Simulation summary

cubic Ce$_3$Pd$_3$Bi$_4$ intermetallic [I-43d, no. 220] / BLYP / longitudinal velocity of sound: 2.97 km/s / transverse elastic wave velocity: 1.48 km/s / Debye temperature: 164 K
rhombohedral boron carbide / LAK / longitudinal velocity of sound: 14.2 km/s / transverse elastic wave velocity: 8.97 km/s / Debye temperature: 1498 K; vs experimental value: longitudinal speed of sound 13780 m/s (rhombohedral, 300 K, nominally B4C), transverse speed of sound 8.9 km/s (polycrystal, ultrasonic), Debye temperature 1370 K (calorimetric)
B1 sodium fluoride / rVV10 / longitudinal velocity of sound: 5.88 km/s / transverse elastic wave velocity: 3.46 km/s / Debye temperature: 489 K; vs experimental value: longitudinal speed of sound 5.66 km/s (rock salt, polycrystal), transverse speed of sound 3.33 km/s (cubic, single crystal, 298 K), Debye temperature 492 K (cubic, single crystal)
spinel mercury chromium selenide / revPBE+D3 (remark: D3 may have made this false) / longitudinal velocity of sound: 3.94 km/s / transverse elastic wave velocity: 1.78 km/s / Debye temperature: 212 K; vs experimental value: Debye temperature 540 K (spinel, high temperature range)
α-antimony telluride / r2SCAN / longitudinal velocity of sound: 2.38 km/s / transverse elastic wave velocity: 1.42 km/s / Debye temperature: 129 K; vs experimental value: longitudinal speed of sound 2.95 km/s (polycrystal, 300 K, resonant ultrasound), transverse speed of sound 1.75 km/s (polycrystal, 300 K, resonant ultrasound), Debye temperature 160 K (approximate value)
MgO [Fm-3m] / rVV10 / longitudinal velocity of sound: 9.48 km/s / transverse elastic wave velocity: 5.87 km/s / Debye temperature: 902 K; vs experimental value: longitudinal speed of sound 9.661 km/s (periclase, polycrystal, 298 K, ultrasonic interferometry), transverse speed of sound 5.997 km/s (periclase, polycrystal, 298 K, ultrasonic interferometry), Debye temperature 946 K (periclase, single crystal)
bixbyite yttrium oxide / r2SCAN+D4 / longitudinal velocity of sound: 6.88 km/s / transverse elastic wave velocity: 3.63 km/s / Debye temperature: 490 K; vs experimental value: longitudinal speed of sound 6.931 km/s (polycrystal, 99.7% dense, ultrasonic), transverse speed of sound 3.609 km/s (cubic, polycrystal, 298 K, resonance), Debye temperature 460 K (bixbyite)
rutile-type chromium dioxide / vdW-DF-cx / longitudinal velocity of sound: 9.01 km/s / transverse elastic wave velocity: 4.80 km/s / Debye temperature: 741 K